Experimentally, Hf3N4 (I-43d) has a volume of 10.75 Å³/atom (diffraction). Within BEEF-vdW, cubic trihafnium tetranitride is found to have a volume per atom of 10.9 Å³/atom. In experiments on MnB4 (C2/m), the volume is 7.33 Å³/atom (diffraction). Within r2SCAN, at 300 K with vibrations, MnB4 (manganese tetraboride) (P21/c) is found to have a volume per atom of 7.3 Å³/atom.